Computed values

formula, space group, case, theory, remark, volume per atom [Å3/atom], expt.
orthorhombic ZrNbP, "Pnma, no. 62", "biaxial ε∥ = +1.2%, (001) plane", DFT (PBEsol), -, 17, unstrained ZrNbP (Pnma): volume 17.08 Å³/atom (diffraction)
AgIn4AuSn4, C2, -, PET-OMat-S (machine-learned potential), -, 26, -
Pt3Ni4Ge3Si, P3m1, +0.8% biaxial strain in the (0001) plane, DFT (r2SCAN), -, 14, -
tetragonal RuCoAl, "I4mm, no. 107", -, PET-OMat-S (machine-learned potential), -, 13, -
HfTa3Cr2C6, C2, spins alternating (001) planes, DFT (PBEsol), -, 10, -
hexagonal NbMnGe, "P-62m, no. 189", -, MACE-MPA-0 (machine-learned potential), -, 15, volume 14.94 Å³/atom (diffraction)
rhombohedral AlBiO3, "R-3, no. 148", "biaxial ε∥ = +2.4%, (0001) plane", PBE+D3(BJ), -, 14, -
hexagonal Y2MnCoO6, "P-6m2, no. 187", "biaxial ε∥ = -1%, (11-20) plane", DFT (PBEsol), "not the ground state; doubtful: the cells may differ in a second way, such as a distortion that only some of them made, so their differences needn't come from the stated change", 12, -